Simulation summary

| Compound | Symmetry | System | Method | Remark | Result | experimental value |
|---|---|---|---|---|---|---|
| ZrIr2Si | Cmcm | biaxially strained by -0.75% in the (010) plane | r²SCAN | - | lattice parameter a 3.699 Å; unit cell dimension b 9.722 Å; c-axis length 6.862 Å; density 13.56 g cm⁻³; ⟨dNN⟩ 2.508 Å; shortest Zr–neighbor distance in the first coordination shell 2.745 Å | - |
| TaV2C | Cmcm | - | r²SCAN | - | lattice parameter a 3.081 Å; unit cell dimension b 8.845 Å; c-axis length 6.946 Å; density 10.35 g cm⁻³; ⟨dNN⟩ 2.245 Å | - |
| HfFe2B2 | I4/mmm | biaxially strained by +0.75% in the (001) plane | PBEsol | - | lattice parameter a 3.395 Å; c-axis length 8.835 Å; density 10.17 g cm⁻³; ⟨dNN⟩ 2.108 Å; shortest Hf–neighbor distance in the first coordination shell 2.574 Å; d_max from Hf to its first coordination shell 2.786 Å | - |
| AgTaO3 | C2/m | at 6 GPa | r²SCAN | - | lattice parameter a 10.07 Å; unit cell dimension b 3.787 Å; c-axis length 6.775 Å; density 8.879 g cm⁻³; ⟨dNN⟩ 1.969 Å; shortest Ta–neighbor distance in the first coordination shell 1.826 Å | AgTaO3 (perovskite type) at ambient pressure: density = 9.244 g/cm³ (X-ray cell volume) |
| LaY2B6 | R-3m | - | r²SCAN | - | lattice parameter a 5.793 Å; c-axis length 12.00 Å; density 5.449 g cm⁻³; ⟨dNN⟩ 2.137 Å; shortest Y–neighbor distance in the first coordination shell 2.752 Å; d_max from Y to its first coordination shell 2.777 Å | - |
| Ni4AuIn | C2/m | at p = 7.5 GPa | r²SCAN | - | lattice parameter a 8.488 Å; unit cell dimension b 3.465 Å; c-axis length 5.422 Å; density 12.00 g cm⁻³; ⟨dNN⟩ 2.525 Å; shortest Au–neighbor distance in the first coordination shell 2.598 Å | - |
| C6H8O4 | P1 | biaxially strained by +1.2% in the (010) plane | HSE06+D3 | - | lattice parameter a 4.490 Å; unit cell dimension b 4.557 Å; c-axis length 8.214 Å; density 1.507 g cm⁻³; ⟨dNN⟩ 1.093 Å; shortest O–neighbor distance in the first coordination shell 0.975 Å | C6H8O4 (P1): a = 4.558, b = 4.747, c = 8.15 Å (293 K, X-ray diffraction, on the paper's own axes) |
| HfZr3STe7 | P3m1 | - | r²SCAN+D3(BJ) | - | lattice parameter a 3.937 Å; c-axis length 26.60 Å; density 6.405 g cm⁻³; ⟨dNN⟩ 2.840 Å; shortest Hf–neighbor distance in the first coordination shell 2.872 Å; d_max from Hf to its first coordination shell 2.872 Å | - |
| Mg2Cd5Te7 | R3m | - | r²SCAN | - | lattice parameter a 4.621 Å; c-axis length 79.05 Å; density 5.124 g cm⁻³; ⟨dNN⟩ 2.821 Å | - |
| Y2GaAlN4 | C2/m | +0.5% axial strain in the [010] direction | HSE06 | - | lattice parameter a 10.41 Å; unit cell dimension b 3.252 Å; c-axis length 5.574 Å; density 5.922 g cm⁻³; ⟨dNN⟩ 2.198 Å; shortest N–neighbor distance in the first coordination shell 2.125 Å | - |
| LaCe2Sn3Bi6 | C2/m | +2% uniaxial strain along [010] | r²SCAN | - | lattice parameter a 11.63 Å; unit cell dimension b 7.237 Å; c-axis length 8.407 Å; density 9.548 g cm⁻³; ⟨dNN⟩ 3.365 Å; shortest La–neighbor distance in the first coordination shell 3.425 Å | - |
| Zr2TaTe6 | C2/m | - | r²SCAN+D3(BJ) | - | lattice parameter a 15.13 Å; unit cell dimension b 3.869 Å; c-axis length 9.534 Å; density 7.096 g cm⁻³; ⟨dNN⟩ 2.847 Å; β angle of the conventional unit cell 108.8 ° | - |
| HfTiIr4Zn2 | P4/mmm | P4/mmm order with 33% unlike pairs | r²SCAN | - | lattice parameter a 4.469 Å; c-axis length 5.946 Å; density 15.75 g cm⁻³; ⟨dNN⟩ 2.675 Å | - |
| MgAl2O4 | Cmcm | +3.6% biaxial strain in the (001) plane | r²SCAN | - | lattice parameter a 2.870 Å; unit cell dimension b 9.488 Å; c-axis length 9.205 Å; density 3.769 g cm⁻³; ⟨dNN⟩ 1.913 Å; shortest Al–neighbor distance in the first coordination shell 1.834 Å | MgAl2O4 (Cmcm): a = 2.798, b = 9.253, c = 9.446 Å (single crystal, single-crystal X-ray diffraction, on the paper's own axes); unstrained MgAl2O4 (spinel, Fd-3m): density = 3.55 g/cm³ |
| C2H6N10S2 | P-1 | at p = 1.5 GPa | r²SCAN+D3(BJ) | - | lattice parameter a 5.394 Å; unit cell dimension b 5.660 Å; c-axis length 6.877 Å; density 1.981 g cm⁻³; ⟨dNN⟩ 1.251 Å; shortest N–neighbor distance in the first coordination shell 1.041 Å | - |
| In3S | Imm2 | - | r²SCAN | doubtful | lattice parameter a 4.039 Å; c-axis length 4.896 Å | - |
| Mn5Ga2Ge | I-4m2 | - | PBEsol | not the ground state | lattice parameter a 3.713 Å; c-axis length 14.14 Å; density 8.290 g cm⁻³; ⟨dNN⟩ 2.542 Å; shortest Mn–neighbor distance in the first coordination shell 2.533 Å; d_max from Mn to its first coordination shell 2.626 Å | - |
| Ta2CoAl3 | P6_3/mmc | - | r²SCAN | - | lattice parameter a 5.072 Å; c-axis length 7.815 Å; density 9.573 g cm⁻³; ⟨dNN⟩ 2.578 Å | - |
| Ti2AlN | P63/mmc | +1.6% uniaxial strain along [0001] | r²SCAN | - | lattice parameter a 2.971 Å; c-axis length 13.83 Å; density 4.296 g cm⁻³; ⟨dNN⟩ 2.275 Å; shortest Ti–neighbor distance in the first coordination shell 2.083 Å; d_max from Ti to its first coordination shell 2.083 Å | unstrained Ti2AlN (P63/mmc): a = 2.999, c = 13.65 Å; unstrained Ti2AlN (hexagonal H phase, P63/mmc): density = 4.29 g/cm³ (calculated from lattice parameters) |
| Mn4Co3Ni | I4/mmm | - | PBEsol | - | lattice parameter a 4.001 Å; c-axis length 11.31 Å; density 8.348 g cm⁻³; ⟨dNN⟩ 2.445 Å | - |
| FeNiGa2 | P4/mmm | - | PBEsol | - | lattice parameter a 4.001 Å; c-axis length 2.911 Å; density 9.050 g cm⁻³; ⟨dNN⟩ 2.474 Å | - |
| Cd6S5Te | R3 | at p = 4.5 GPa | HSE06 | - | lattice parameter a 7.180 Å; c-axis length 20.28 Å; density 5.295 g cm⁻³; ⟨dNN⟩ 2.514 Å; shortest Cd–neighbor distance in the first coordination shell 2.478 Å; d_max from Cd to its first coordination shell 2.736 Å | - |
| RuRhNi2Cu8 | I4/mmm | - | r²SCAN | - | lattice parameter a 3.641 Å; c-axis length 21.33 Å; density 9.748 g cm⁻³; ⟨dNN⟩ 2.502 Å | - |
| Sc2AgZn | Cmcm | - | r²SCAN | - | lattice parameter a 6.743 Å; unit cell dimension b 9.593 Å; c-axis length 4.777 Å; density 5.657 g cm⁻³; ⟨dNN⟩ 2.884 Å | - |